Calculated properties

crystal & symmetry & system & method & remark & result & lab value \\
\hline
SrAuSi3 & I4mm & - & r2SCAN & - & density of states within about 0.2 eV of the Fermi energy 0.228 states/eV per atom & - \\
trigonal ordered In0.75Ga0.25Se & P3m1, #156 & -1% [0001] uniaxial strain & PBE+D3 & doubtful: the gap is so narrow that the bands may be inverted & directionally averaged hole effective mass (harmonic mean) 0.095 m0 & - \\
CuPt-ordered InGaP2 & R3m & -2% biaxial strain in the (0001) plane & PET-OMAD-S (machine-learned potential) & - & volume 22.1 Å3/atom & - \\
monoclinic ordered Ta0.4Nb0.6As & C2/m, #12 & - & r2SCAN & - & enthalpy of formation -0.32 eV per atom & - \\
orthorhombic Al1 B3 N4 & Imm2, #44 & - & PET-MAD-S 1.6+D3(BJ) (machine-learned potential) & - & min. optical phonon freq. at Γ (imag. as negative) -203.1 cm^-1 & - \\
CsCl-type iron rhodium & - & (001) biaxial strain, ε = -3% & PBEsol & without LO-TO splitting & maximum zone-center phonon frequency (no LO-TO splitting) 214 cm^-1 & - \\
CdSnO2 & P4mm & at 2 GPa & SevenNet-l3i5+D3(BJ) (machine-learned potential) & - & elastic stiffness c11 45.55 GPa; elastic stiffness c12 53.14 GPa; elastic stiffness c13 31.83 GPa; elastic stiffness c33 80.87 GPa; elastic stiffness c44 -5.52 GPa & - \\
rhombohedral Cl4 Cs6 O1 & R-3c, #167 & - & PBE & - & unit cell dimension a 13.58 angstrom; lattice parameter c 16.95 angstrom; crystal density 3.517 g/cm^3; mean nearest-neighbour distance 3.135 angstrom & a = 13.247, c = 16.58 Å (diffraction) \\
hexagonal Ta5P6 (tantalum phosphide) & P6_3/mcm, #193 & +3% [11-20] uniaxial strain & PBE & - & density of states within about 0.4 eV of the Fermi energy 0.424 states/eV per atom; strain energy per atom 8.343 meV/atom; applied uniaxial stress (σ > 0 for tension) 5.339 GPa & - \\
cubic Pd-Pt-Mn compound PdPtMn2 & F-43m, #216 & - & MACE-MPA-0 (machine-learned potential) & not the ground state & elastic stiffness c11 115.6 GPa; elastic stiffness c12 157.6 GPa; elastic stiffness c44 71.34 GPa & - \\
tetragonal W-Fe-Al compound WFe2Al & I4/mmm, #139 & - & PET-OMat-S (machine-learned potential) & doubtful & volume 12.5 Å3/atom & - \\
monoclinic ZrTi2N3 (zirconium titanium nitride) & P2/m, #10 & -2.4% [010] uniaxial strain & PBEsol & - & longest center-to-vertex distance in the Ti coordination polyhedron 2.210 angstrom; ⟨ε⊥⟩ 0.624 % & - \\
Co2Pt3PdNi2 & Pmm2 & -1% biaxial strain in the (100) plane & MACE-MPA-0 (machine-learned potential) & - & strain energy per atom 2.362 meV/atom; average of the two in-plane principal stresses (tension taken as positive) -2.874 GPa & - \\
hexagonal Ge1 Ni4 Pt1 & P-6m2, #187 & - & BLYP & - & density of states within about 0.2 eV of the Fermi energy 1.257 states/eV per atom & - \\
B3 zinc(II) oxide & - & - & PBE & - & Hill-averaged shear modulus GH 40.65 GPa; Hill Young's modulus EH 110.4 GPa; elastic stiffness c11 156.8 GPa; elastic stiffness c12 116.3 GPa; elastic stiffness c44 64.59 GPa & ZnO (P63mc): shear modulus = 45.6 GPa (ceramic, pore-free), Young's modulus = 129 GPa (approximate, value used for microwire) \\
Ho2Mn3Os & Ama2 & - & PBE & - & volume 17.1 Å3/atom & - \\
rhombohedral Cd2 Ge1 O6 Sn1 & R3, #146 & (0001) biaxial strain, ε = +2.4% & HSE06@PBE & - & calculated band gap 2.28 eV & - \\
monoclinic As1 Ga3 N1 P1 & Cm, #8 & (001) biaxial strain, ε = -1% & PBEsol & - & volume 17.3 Å3/atom & - \\
trigonal MnZnO2 (manganese zinc oxide) & P3m1, #156 & non-spin-polarized & PBE & - & density of states within about 0.4 eV of the Fermi energy 0.764 states/eV per atom & - \\
orthorhombic Ge1 Ir1 Ni1 Si1 & Pmn2_1, #31 & - & SevenNet-l3i5 (machine-learned potential) & - & enthalpy of formation -0.48 eV per atom & - \\
LaTeCl & P4/nmm & - & PBEsol & - & calculated smallest valence-to-conduction band gap at the same k-point 0.441 eV & - \\
tetragonal Mn-Pt compound Mn3Pt & P-4m2, #115 & -2.25% biaxial strain parallel to (001), zero out-of-plane strain & r2SCAN & - & density of states within about 0.4 eV of the Fermi energy 0.652 states/eV per atom; maximum spin magnetic moment on a single atom 3.358 Bohr magnetons & unstrained Mn3Pt (phase not stated): ordered moment = 3 μB (for Mn, triangular structure, neutron diffraction) \\
CuNbO3 & R-3c & - & PBEsol & - & volume 10.9 Å3/atom & CuNbO3 (C2/m): volume = 13.54 Å³/atom (diffraction) \\
tetragonal Fe-Pt compound FePt2 & I4/mmm, #139 & - & MS2 & - & density of states within about 0.2 eV of the Fermi energy 0.599 states/eV per atom; mean Fermi velocity ⟨vF⟩ 5.962 10⁵ m/s; spin polarisation in the vicinity of the Fermi level -29.22 %; maximum spin magnetic moment on a single atom 3.134 Bohr magnetons & - \\
trigonal Cd3 Hg1 S2 Se2 & P3m1, #156 & - & PBEsol & - & min. optical phonon freq. at Γ (imag. as negative) 23.84 cm^-1 & - \\
ordered MoSe0.5Te1.5 & - & ultrathin sheet, uniaxial strain of -1% parallel to the shortest primitive vector & PBE & - & strain energy per atom 1.063 meV/atom; uniaxial stress (tension positive) -0.888 N/m & - \\
rhombohedral C1 Si1 V1 Zr1 & R3m, #160 & - & r2SCAN+D3(BJ) & - & density of states within about 0.2 eV of the Fermi energy 0.484 states/eV per atom; mean Fermi velocity ⟨vF⟩ 3.627 10⁵ m/s; spin polarisation in the vicinity of the Fermi level -2.25 %; maximum spin magnetic moment on a single atom 0.628 Bohr magnetons & - \\
monoclinic Cs2AlGaS4 (cesium aluminum gallium sulfide) & C2, #5 & - & r2SCAN & - & electron effective mass m* 0.39 m0 & - \\
tetragonal SrLaScO4 (strontium lanthanum scandium oxide) & I4mm, #107 & - & PBEsol & - & enthalpy of formation -3.35 eV per atom & - \\
trigonal Ti3O (titanium oxide) & P312, #149 & - & GFN1-xTB (tight binding) & - & calculated band gap 0.00 eV & - \\
trigonal Ga1 In3 S1 Se3 & P3m1, #156 & +1.6% biaxial strain parallel to (0001), zero out-of-plane strain & PBE+D3(BJ) & without LO-TO splitting & maximum zone-center phonon frequency (no LO-TO splitting) 266 cm^-1 & - \\
rhombohedral Pb1 S1 Sn1 Te1 & R3m, #160 & - & rev-vdW-DF2 & - & unit cell dimension a 4.354 angstrom; lattice parameter c 21.26 angstrom; crystal density 6.930 g/cm^3; mean nearest-neighbour distance 3.010 angstrom; shortest Pb nearest-neighbour distance 2.972 angstrom; longest center-to-vertex distance in the Pb coordination polyhedron 3.247 angstrom & - \\